First-principles data

PET-MAD-S 1.6 (machine-learned potential) run on LiPd2Ga (Fm-3m), constrained to the LiPd2Sn lattice (remark: without LO-TO splitting) finished: highest zone-center phonon frequency = 327 cm-1
PET-OMAD-S (machine-learned potential) run on PbBr2, sheet (remark: without LO-TO splitting) finished: highest zone-center phonon frequency = 136 cm-1
PET-OMat-S (machine-learned potential) run on HfZrSi3 (Cc) (remark: without LO-TO splitting) finished: highest zone-center phonon frequency = 371 cm-1
MEAM (force field) run on alpha-Ti (P63/mmc) (remark: without LO-TO splitting) finished: highest zone-center phonon frequency = 257 cm-1
DFT (PBE) run on TaIrCo2 (P4/mmm), [110], [001] shear strain component = +1.12% (remark: without LO-TO splitting) finished: highest zone-center phonon frequency = 235 cm-1
MACE-MPA-0 (machine-learned potential) run on Ba2LaPaO6 (Fm-3m) (remark: without LO-TO splitting) finished: highest zone-center phonon frequency = 736 cm-1
SevenNet-l3i5 (machine-learned potential) run on Zn4CuGaO6 (P2/m) (remark: without LO-TO splitting) finished: highest zone-center phonon frequency = 543 cm-1
PET-MAD-S 1.6 (machine-learned potential) run on WTiC2 (Pmm2) (remark: without LO-TO splitting) finished: highest zone-center phonon frequency = 624 cm-1
MEAM (force field) run on TiCo (Pm-3m), biaxially strained by +0.75% in the (001) plane (remark: without LO-TO splitting) finished: highest zone-center phonon frequency = 305 cm-1
DFT (PBE) run on CuPt-ordered GaAlAs2 (R3m), +1.5% uniaxial strain along [1-100] (remark: without LO-TO splitting) finished: highest zone-center phonon frequency = 348 cm-1
r2SCAN meta-GGA run on KSnSb (P63mc) (remark: without LO-TO splitting) finished: highest zone-center phonon frequency = 178 cm-1
DFT (PBEsol) run on TiRuIrAl (P4mm), uniaxially strained by +3% along [001] (remark: without LO-TO splitting) finished: highest zone-center phonon frequency = 395 cm-1
DFT (PBEsol) run on Cs2PdI6 (I4/mmm), -1% biaxial strain in the (001) plane (remark: without LO-TO splitting) finished: highest zone-center phonon frequency = 213 cm-1
DFT (PBE) run on zinc telluride, biaxially strained by -1.2% in the (001) plane (remark: without LO-TO splitting) finished: highest zone-center phonon frequency = 172 cm-1; vs experimental value: unstrained ZnTe (zinc blende, F-43m): highest zone-centre phonon 177 cm⁻¹ (single crystal, 300 K, off-resonance Raman)
DFT-LDA run on cubic disilver oxide (Pn-3m) (remark: without LO-TO splitting) finished: highest zone-center phonon frequency = 597 cm-1; vs experimental value: highest zone-centre phonon 540 cm⁻¹ (powder, 300 K, far-infrared absorption)
PET-OMat-S (machine-learned potential) run on TaSiC2 (P3m1) (remark: without LO-TO splitting) finished: highest zone-center phonon frequency = 776 cm-1